First-principles data

* silver bifluoride (R3̄m): HSE06@PBE computed band gap 3.52 eV
* LaYO3 (P21/m), (010) surface, 5.6 Å film: r²SCAN electron affinity 0.99 eV
* antimony telluride (R3̄m), two-dimensional structure, 3 layers thick: PBE+D3(BJ) (remark: doubtful: the gap is so narrow that the bands may be inverted) mean electron mass 0.09 m_e
* α-alumina(0001) surface, 8.8 Å slab: HSE06@PBE electron affinity 1.48 eV; vs expt.: Al2O3 (phase not stated): electron affinity = 1 eV
* ScInAl₂Zn₂O₈ (Pm): SevenNet-l3i5 (machine-learned potential) bulk modulus 166 GPa
* CoNiGeSi (Pmn2₁), neutral silicon antisite on the nickel site, 32-atom cell, chemical potentials of the pure elements: MACE-MPA-0 (machine-learned potential) defect formation energy 1.49 eV
* InGaS₂ (R3m), two-dimensional structure, 4 layers thick: vdW-DF (remark: doubtful) electron affinity 5.31 eV
* TiVSi₄ (Amm2): GGA-PBE density of states within about 0.2 eV of the Fermi level 0.527 states/eV per atom
* boron nitride, (110)-oriented film, ~8 Å thick: HSE computed smallest direct gap 4.565 eV
* Ba2IrO4 (I4/mmm), (001) surface, 13.1 Å film: r²SCAN computed band gap 0.00 eV; vs expt.: Ba2IrO4 (I4/mmm): band gap = 0.11 eV (film, 295 K, optical absorption edge)
* 4Hb-tantalum diselenide (P6₃/mmc): revTPSS density of states within about 0.4 eV of the Fermi level 0.525 states/eV per atom
* SrBaRhO4 (I4mm): HSE (remark: doubtful) largest spin moment on one atom 0.656 μB
* BaGa₂As₂(0 1 0) surface (P2₁/c), 19.7 Å slab: PBE+D4 electron affinity 2.66 eV
* Ga2AlInO6 (R3): MACE-MPA-0 (machine-learned potential) volume 10.4 Å³/atom
* TaRuNiAl(1 1 0) surface (P4mm), 4.2 Å slab: GGA-PBEsol density of states within about 0.2 eV of the Fermi level 0.727 states/eV per atom
* rutile-type zirconia, bismuth substituting for zirconium, substituted fraction x = 1/8: r²SCAN substitution energy 8.54 eV
* Mo2SSeTe2 (P3m1): rev-vdW-DF2 lattice constant a 3.382 Å, lattice constant c 13.29 Å
* CoCuAl (F4̄3m): GGA-PBEsol (remark: doubtful: two programs disagree under PBEsol) largest spin moment on one atom 0.644 μB
* SiGe (Iba2): LDA density of states within about 0.4 eV of the Fermi level 0.157 states/eV per atom
* Pb₄CdSTe₄ (R3m): PET-OMat-S (machine-learned potential) shear modulus (Hill average) 5.41 GPa, Young's modulus (Hill average) 15.52 GPa, elastic constant C11 49.12 GPa, elastic constant C12 39.14 GPa, elastic constant C13 30.23 GPa, elastic constant C33 52.63 GPa
* bcc Fe (Im-3m), (001) surface, 9.9 Å film: GGA-PBE net moment 2.53 μB/atom
* Sc₂O₂Se (I4/mmm), iodine substituting for selenium, substituted fraction x = 1/5: WC (remark: doubtful: it includes the strain energy of another functional's geometry) substitution energy 0.86 eV
* Mg₂SSe(112̄0) surface (P3m1), 8.3 Å slab: HSE06@PBE electron affinity 3.05 eV
* CdIn₂Se₂S₂ (C2): MACE-MPA-0+D3(BJ) (machine-learned potential) volume 27.1 Å³/atom
* HfNbTi₂O₈ (Cmm2), neutral titanium vacancy (site 2 of 2), 24-atom cell, chemical potentials of the pure elements: r²SCAN (remark: doubtful: it includes the strain energy of another functional's geometry) defect formation energy 10.13 eV
* Bi4SeS5 (Pm), sheet, 3 layers: revPBE+D3(BJ) computed smallest direct gap 0.484 eV
* spinel MnRh₂O₄, neutral oxygen vacancy, supercell of 28 atoms: GGA-PBEsol mean outward shift of the defect site's first shell of neighbours -0.140 Å, largest shift of a host atom 0.254 Å
* Li7Mg (P-6m2): PBE+D4 density of states within about 0.4 eV of the Fermi level 0.432 states/eV per atom
* rock-salt tantalum carbide(1 1 0) surface, 9.5 Å slab: MACE-MPA-0 (machine-learned potential) surface energy 2.65 J/m2; vs expt.: TaC (phase not stated): mean surface energy = 1.29 J/m² (1373 K)
* 3R-calcium disilicide(101̄1) surface, 6.5 Å slab: LDA work function 4.14 eV
* rock-salt cadmium oxide(0 0 1) surface, 4.7 Å slab: GGA-PBE electron affinity 4.90 eV
* cadmium telluride (C2), with -1.5% equibiaxial strain applied parallel to (101̄0): r2SCAN+rVV10 computed widest gap near the Fermi level 0.427 eV, computed gap between filled and empty levels 0.427 eV; vs expt.: unstrained CdTe (cubic, F-43m): band gap = 1.45 eV